First-principles data

With PET-MAD-S 1.6 (machine-learned potential), we obtain for AgAlS2 (Pna21) a cell volume per atom of 21.4 Å3/atom. Experimentally, AgAlS2 (P3m1) has a volume of 18.14 Å³/atom (diffraction).

With r2SCAN, we obtain for Fr2WOCl5 (I4mm) (at 8 GPa) a cell volume per atom of 23.7 Å3/atom.

With LDA, we obtain for ZrTaGa (Imma) a cell volume per atom of 17.9 Å3/atom.

With HISS+SOC, we obtain for Mg4SnSe2Te3 (R3m) a cell volume per atom of 25.0 Å3/atom.

With PBEsol, we obtain for TaNbW2C3 (R3m) a cell volume per atom of 11.6 Å3/atom.

With HSE06, we obtain for Rh3AgGa2 (P4/mmm) a cell volume per atom of 14.2 Å3/atom.

Calculations on alpha-tellurium dioxide (P41212) (-3% biaxial strain in the (110) plane) with r2SCAN yield a cell volume per atom of 14.2 Å3/atom. In experiments on unstrained TeO2 (P41212), the volume is 14.70 Å³/atom (diffraction).

Calculations on AuAg3 (I4/mmm) (-1% biaxial strain in the (001) plane) with r2SCAN yield a cell volume per atom of 17.2 Å3/atom.

With PET-OMAD-S (machine-learned potential), we obtain for MoAl (P4/nmm) a cell volume per atom of 15.0 Å3/atom.

With LDA, we obtain for LiMgHgAs (F-43m) a cell volume per atom of 18.1 Å3/atom.

Calculations on SrSi (strontium monosilicide) (Pnma) with PET-OMat-S (machine-learned potential) yield a cell volume per atom of 27.7 Å3/atom. When SrSi (Cmcm) is measured, the volume is 27.64 Å³/atom (diffraction).

With PBEsol, we obtain for Na3TeH (Pm-3m) a cell volume per atom of 20.7 Å3/atom.

Calculations on L21 TaNi2Ga with SevenNet-l3i5 (machine-learned potential) yield a cell volume per atom of 13.4 Å3/atom. When it is measured, the volume is 13.05 Å³/atom (diffraction).

With mBEEF, we obtain for LaAgSi (I41md) (+2.4% biaxial strain in the (001) plane) a cell volume per atom of 24.3 Å3/atom.

Calculations on Y3PdAl3Si2 (P-62m) with HSE06 yield a cell volume per atom of 19.3 Å3/atom.

Calculations on MgCN2 (magnesium cyanamide) (R-3m) with LDA yield a cell volume per atom of 10.6 Å3/atom.